KYBiTaO6 [P4mm] was studied in PBE+D3(BJ), where its energy of formation equals -2.43 eV per atom. Within DFT (PBEsol), MgZn3S4 [P3m1] is found to have an energy of formation of -0.97 eV per atom. Within PET-MAD-S 1.6 (machine-learned potential), SrCaPCl [P4/mmm] is found to have an energy of formation of -1.85 eV per atom. Within PW91, antiperovskite Mn3GaC (remark: doubtful: it includes the strain energy of another functional's geometry) is found to have an energy of formation of -0.12 eV per atom. Hf2NbMoN4 [P3m1] was studied in r2SCAN meta-GGA (remark: doubtful: it includes the strain energy of another functional's geometry), where its energy of formation equals -1.14 eV per atom. gamma-TiCu was studied in DFT (PBEsol), where its energy of formation equals -0.14 eV per atom. Experimentally, it has a formation enthalpy of -19.2 kJ/mol, or -0.0995 eV/atom (powder, high-temperature calorimetry). Within r2SCAN+D3(BJ), InAlAsP [Pmn2_1] (remark: doubtful: it includes the strain energy of another functional's geometry) is found to have an energy of formation of -0.51 eV per atom. Within DFT (PBEsol), BaSrZrTiO6 [Pmmm] is found to have an energy of formation of -3.30 eV per atom. ZrSi3Ge4 [Cm] was studied in PET-MAD-S 1.6 (machine-learned potential), where its energy of formation equals 0.01 eV per atom. Within r2SCAN meta-GGA, B3 magnesia is found to have an energy of formation of -2.82 eV per atom. In the lab, MgO (Fm-3m) shows a formation enthalpy of -601.5 kJ/mol (298.15 K). Within DFT (PBE), ordered W0.5Mo0.5N [P3m1] (6% unlike-species pairs, P3m1 ordering) is found to have an energy of formation of -0.31 eV per atom. Within BLYP, BaMgHfZrO6 [Pmmm] (remark: doubtful: it includes the strain energy of another functional's geometry) is found to have an energy of formation of -3.16 eV per atom. Ta2O5 [I4/mmm] was studied in MACE-MPA-0+D3(BJ) (machine-learned potential), where its energy of formation equals -2.85 eV per atom. Experiment gives Ta2O5 (β) a formation enthalpy of -489 kcal/mol (powder, 298.15 K, combustion bomb calorimetry). Ru2PtNi2Si10 [R3m] was studied in vdW-DF-C09, where its energy of formation equals -0.36 eV per atom. sodium metaborate [P2_1/c] was studied in WC (remark: doubtful: it includes the strain energy of another functional's geometry), where its energy of formation equals -2.26 eV per atom. In experiments on NaBO2 (R-3c), the formation enthalpy is -975.7 kJ/mol (298 K). Cs4Si3S3 [Fmm2] was studied in PET-OMat-S (machine-learned potential), where its energy of formation equals -0.52 eV per atom. InB3N4 [Pmm2] was studied in PET-OMat-S (machine-learned potential) (remark: doubtful: it includes the strain energy of another functional's geometry), where its energy of formation equals -0.12 eV per atom. Within rSCAN, SnReTe4 [P-6m2] (remark: doubtful: it includes the strain energy of another functional's geometry) is found to have an energy of formation of 0.16 eV per atom. Within revPBE+SOC, a two-dimensional (2D) nanosheet of molybdenum ditelluride is found to have an energy of formation of -0.27 eV per atom. CdHg5Te6 [C2] was studied in DFT (PBE), where its energy of formation equals -0.15 eV per atom. Within DFT-LDA, Mn3Co3GaGe [P4mm] (remark: doubtful: it includes the strain energy of another functional's geometry) is found to have an energy of formation of -0.05 eV per atom. SiGa [I-4m2] was studied in PET-OMAD-S (machine-learned potential), where its energy of formation equals 0.19 eV per atom. Within DFT (PBEsol), PdNi3 [Cmmm] is found to have an energy of formation of 0.06 eV per atom. Within DFT (PBEsol), CdHgSeTe [P3m1] (remark: doubtful: it includes the strain energy of another functional's geometry) is found to have an energy of formation of -0.28 eV per atom.